Simulation summary

Within r2SCAN+U, NiAl3O6 [R3] is found to have a bulk modulus of 246 GPa.
Within r2SCAN+rVV10, Rb2PbSn [C2/c] is found to have a bulk modulus of 11 GPa.
Within r2SCAN, Ta8MnB18 [R-3m, #166] is found to have a bulk modulus of 300 GPa.
Within r2SCAN+rVV10, CaGeTe2 [Pm, #6] is found to have a bulk modulus of 35 GPa.
Within r2SCAN, CrMn4B3 [I4/mcm] is found to have a bulk modulus of 199 GPa.
Within r2SCAN, Ca3Nb4O12F2 [R-3m, #166] is found to have a bulk modulus of 135 GPa.
Within r2SCAN, Chevrel-phase YMo6Se8 is found to have a bulk modulus of 80 GPa.
Within r2SCAN+U, Mn2Fe4O3(PO4)3 [C2/c, #15] is found to have a bulk modulus of 147 GPa.
CoO2H [Pbcn] was studied in r2SCAN+rVV10, where its bulk modulus equals 269 GPa.
Within r2SCAN+U, Co2Fe6VO8(PO4)3 [C2] is found to have a bulk modulus of 144 GPa.
Within r2SCAN, CaTi2CN2 [P-3m1, #164] is found to have a bulk modulus of 213 GPa.
ZrRuB2 [Pnma] was studied in r2SCAN, where its bulk modulus equals 244 GPa.
Within r2SCAN, ScBe4C2N [P2_1/m, #11] is found to have a bulk modulus of 204 GPa.
Within r2SCAN+U, LiMn2O4 [Imma, #74] is found to have a bulk modulus of 132 GPa. Experimentally, LiMn2O4 (cubic spinel, Fd-3m) has a bulk modulus of 119 GPa (powder, 300 K, high-pressure synchrotron XRD).
L12 Ni3Ge was studied in r2SCAN, where its bulk modulus equals 215 GPa.
Within r2SCAN+rVV10, Pm3Yb3TlPbN2 [R-3m, #166] is found to have a bulk modulus of 79 GPa.